First-principles data

Q: What does DFT-PBE give for PtAl₇ (space group Cmmm)?
A: The cell volume per atom is 15.9 Å3/atom.

Task: estimate the MACE-MPA-0 (machine-learned potential) result for KBiZr2O6 (space group Pmm2) (at 10 GPa).
Answer: cell volume per atom 14.1 Å3/atom

Task: estimate the SevenNet-0 (machine-learned potential) result for Cu₂NiAg (space group F4̄3m) (at p = 10 GPa).
Answer: cell volume per atom 12.3 Å3/atom

Measurements on YTaO4 (P2/c) find a volume of 12.22 Å³/atom (diffraction).
Q: What does SevenNet-0 (machine-learned potential) give for YTaO₄ (yttrium orthotantalate) (space group P4̄m2)?
A: The cell volume per atom is 11.6 Å3/atom.

Experimentally, BTaO4 (I41/amd) has a volume of 8.82 Å³/atom (diffraction).
Q: What does DFT-PBEsol give for BTaO₄ (space group I4₁/amd)?
A: The cell volume per atom is 8.8 Å3/atom.

Measurements on NaI (Fm-3m) find a volume of 33.90 Å³/atom (diffraction).
Q: What does DFT-PBE give for NaCl-type sodium iodide?
A: The cell volume per atom is 34.7 Å3/atom.

As measured, WO3 (P21/c) has a volume of 13.22 Å³/atom (diffraction).
Q: What does DFT-PBE give for cubic tungstic oxide?
A: The cell volume per atom is 14.0 Å3/atom.

Task: estimate the PET-OMAD-S (machine-learned potential) result for NaCuBr₂ (space group R3̄m).
Answer: cell volume per atom 21.6 Å3/atom

Q: What does DFT (LDA) give for CdZnTe₂ (space group P4̄m2)?
A: The cell volume per atom is 30.6 Å3/atom.

Experiment gives Na2MoO4 (Fd-3m) a volume of 13.50 Å³/atom (298 K, diffraction).
Q: What does PET-MAD-S 1.6 (machine-learned potential) give for α-disodium molybdate?
A: The cell volume per atom is 13.3 Å3/atom.

Q: What does optB88-vdW give for AgIn (space group P4/mmm) (relaxed from Cmmm)?
A: The cell volume per atom is 21.5 Å3/atom.

Q: What does PBE+D3(BJ) give for BiIn₃Se₂Te₄ (space group Cm)?
A: The cell volume per atom is 29.1 Å3/atom.

Task: estimate the PW91 result for GaAlN₂ (space group P3m1).
Answer: cell volume per atom 11.3 Å3/atom

Q: What does CHGNet 0.3.0 (machine-learned potential) give for ZrTi2MoN4 (space group R3m) (at 4.5 GPa)?
A: The cell volume per atom is 10.2 Å3/atom.

Q: What does GFN1-xTB (tight binding) give for In₂GaAlN₄ (space group R3m)?
A: The cell volume per atom is 14.9 Å3/atom.

Q: What does DFT-PBE give for TiNbGe₂ (space group Cmmm) (at p = 2.5 GPa)?
A: The cell volume per atom is 16.3 Å3/atom.